Computed values

rammelsbergite (nickel diarsenide) (Pnnm, no. 58) by DFT-PBEsol → lattice constant a 4.724 Å, lattice constant b 5.752 Å, lattice constant c 3.535 Å, density 7.209 g/cm³, mean distance to the nearest neighbour 2.330 Å [experimental value: a = 4.758, b = 5.795, c = 3.545 Å (powder, on the paper's own axes), density = 6.97 g/cm³ (rammelsbergite)]
TiN (F-43m) by DFT-PBEsol (remark: without LO-TO splitting) → highest zone-center phonon frequency 568 cm⁻¹